DFT results

HSE06 hybrid DFT gives YZnAsO (No. 129) a computed minimum direct band gap of 1.81 eV. When it is measured, the band gap is 1.9 eV (optical).

r2SCAN meta-GGA predicts that Ra2BaZrO5 (No. 129) has a computed minimum direct band gap of 2.88 eV.

HSE06 hybrid DFT predicts that BaPbTi2O6 (No. 38) has a computed minimum direct band gap of 3.00 eV.

HSE06 hybrid DFT predicts that SrPb(OH)4 (P2) has a computed minimum direct band gap of 4.22 eV.